compound, space group, system, method, result, experimental value
Ni2In-type strontium difluoride, P6_3/mmc, -, RPA@r2SCAN, energy relative to the fluorite phase 149.2 meV/atom, -
cubic barium difluoride, Fm-3m, started as C2/m, r2SCAN meta-GGA, energy relative to the fluorite phase 0.01 meV/atom; ν_VRH 0.317; polycrystalline P-wave velocity 4.429 km/s; v_t (polycrystal) 2.290 km/s; Debye temperature derived from elastic moduli 282.5 K, "Poisson's ratio 0.31 (cubic, polycrystal, 293 K), longitudinal speed of sound 4.342 km/s (fluorite, 298 K, Hill average, pulse superposition), transverse speed of sound 2.28 km/s (fluorite, polycrystal), Debye temperature 282 K (from elastic constants, ultrasonic elastic constants at low temperature)"
cotunnite-type plumbous fluoride, -, -, DFT-LDA, energy relative to the fluorite phase 1.120 meV/atom, -
calcium difluoride, Pnnm, -, MS-PBEl, energy relative to the fluorite phase 40.22 meV/atom, -